Calculated properties

PBEsol gives the (11-20) surface plane of trigonal Sn₂GeSeTe₂ in No. 156 (4.3 Å film) an electron affinity of 3.81 eV.
HSE06@PBE gives the (110) surface plane of tetragonal GeO₂ (12.5 Å film) an electron affinity of 6.05 eV.
WC predicts that the (11-20) surface plane of trigonal Al₃NPAs in No. 156 (3.7 Å film) has an electron affinity of 3.74 eV.
BLYP predicts that the (10-10) surface plane of 2H-AlP (16.7 Å film) has an electron affinity of 3.50 eV.
HSE06@PBE predicts that an ultrathin sheet of MgCdICl₃ has an electron affinity of 3.10 eV.
LDA predicts that a (110) film of GaP (about 8 Å thick, with Sb for the outermost P) has an electron affinity of 4.20 eV.
PBEsol predicts that the (11-20) surface plane of rhombohedral CdHgSSe in No. 160 (6.4 Å film) has an electron affinity of 4.46 eV.
PBEsol predicts that an ultrathin sheet of monoclinic WMoSe₄ in No. 12 (2 layers) has an electron affinity of 3.93 eV.
PBEsol predicts that the (11-20) surface plane of rhombohedral Sn₂CGe in No. 160 (7.8 Å film) has an electron affinity of 4.14 eV.
PBEsol gives the (11-20) surface plane of trigonal Cu₂GaInO₄ in No. 164 (6.3 Å film) an electron affinity of 4.37 eV.
rev-vdW-DF2 gives an ultrathin sheet of brucite-type H₂NiO₂ (2 layers) an electron affinity of 1.76 eV.
LDA predicts that the (100) surface plane of orthorhombic SnSi in No. 51 (6.3 Å film, hydrogen-capped) has an electron affinity of 3.43 eV.
PBEsol predicts that the (10-10) surface plane of wurtzite ZnO in No. 186 (5.6 Å film) has an electron affinity of 4.60 eV. In experiments on it, the electron affinity is 4.6 eV ((10-10) face).
LDA gives the (100) surface plane of orthorhombic BAl₂As₂Sb in No. 44 (5.8 Å film) an electron affinity of 5.12 eV.
rSCAN gives an ultrathin sheet of hexagonal InGaSe₂ in No. 186 (2 layers) (remark: doubtful) an electron affinity of 4.25 eV.
HSE06@PBE gives the (001) surface plane of monoclinic GeSiO₄ in No. 5 (19.0 Å film) an electron affinity of 4.97 eV.